C1 Ca3 Se1 (Pm-3m, No. 221), in the unit cell of Ca3CTe
functional: PBEsol+D3(BJ)
remark: without LO-TO splitting
highest zone-center phonon frequency: 379 cm⁻¹

Bi1 Mg1 Mn1 (F-43m, No. 216)
functional: PET-OMat-S (machine-learned potential)
remark: without LO-TO splitting
highest zone-center phonon frequency: 201 cm⁻¹

ZrTa2 (I4/mmm), +3% uniaxial strain along [001], other dimensions held
functional: PET-MAD-S 1.6 (machine-learned potential)
remark: without LO-TO splitting
highest zone-center phonon frequency: 140 cm⁻¹

Ga4TeSeS2 (P3m1), -3.6% biaxial strain in the (0001) plane
functional: PBE+D3(BJ)
remark: without LO-TO splitting
highest zone-center phonon frequency: 354 cm⁻¹

B2 MgAg (Pm-3m), +1.5% biaxial strain in the (111) plane, other dimensions held
functional: EAM (force field)
remark: without LO-TO splitting
highest zone-center phonon frequency: 233 cm⁻¹

Al2 As2 In1 P1 (Imm2, No. 44)
functional: DFT (PBE)
remark: without LO-TO splitting
highest zone-center phonon frequency: 413 cm⁻¹

rock-salt ScN (Fm-3m, No. 225), -2.25% (001) biaxial strain, out-of-plane dimension fixed
functional: DFT (PBEsol)
remark: without LO-TO splitting
highest zone-center phonon frequency: 378 cm⁻¹
lab value: ScN (Fm-3m): highest zone-centre phonon = 340.7 cm⁻¹ (film, spectroscopic ellipsometry)

Ag1 Cr1 Te2 (R3m, No. 160)
functional: PET-OMat-S (machine-learned potential)
remark: without LO-TO splitting
highest zone-center phonon frequency: 215 cm⁻¹